## WC-type NbN
PBE results
shear elastic modulus: 212 GPa
Young's modulus: 520 GPa
observed: NbN (hexagonal epsilon-NbN, P63/mmc): shear modulus 200.5 GPa (ceramic, 300 K, ultrasonic interferometry); NbN (ε, hexagonal, P63/mmc): Young's modulus 483.4 GPa

## cubic RbAuCl$_{2}$ (Pa$\bar{3}$)
r2SCAN results
shear elastic modulus: 3 GPa
Young's modulus: 9 GPa

## hexagonal PrBeB (P6$_{3}$/mmc)
PBE results
shear elastic modulus: 36 GPa
Young's modulus: 95 GPa

## hexagonal Eu$_{2}$Ga$_{3}$Ge (P6/mmm)
r2SCAN results
shear elastic modulus: 46.2 GPa
Young's modulus: 109 GPa

## EuTcB4 (Cmmm)
r2SCAN results
shear elastic modulus: 183 GPa
Young's modulus: 420 GPa

## rhombohedral Hf$_{2}$Al$_{4}$C$_{5}$ (R$\bar{3}$m)
r2SCAN results
shear elastic modulus: 144 GPa
Young's modulus: 348 GPa

## hexagonal Ni$_{6}$As (P6$_{3}$/m)
PBE results
shear elastic modulus: 44 GPa
Young's modulus: 122 GPa

## cubic LiRuZn$_{2}$ (Fm$\bar{3}$m)
r2SCAN results
shear elastic modulus: 42 GPa
Young's modulus: 114 GPa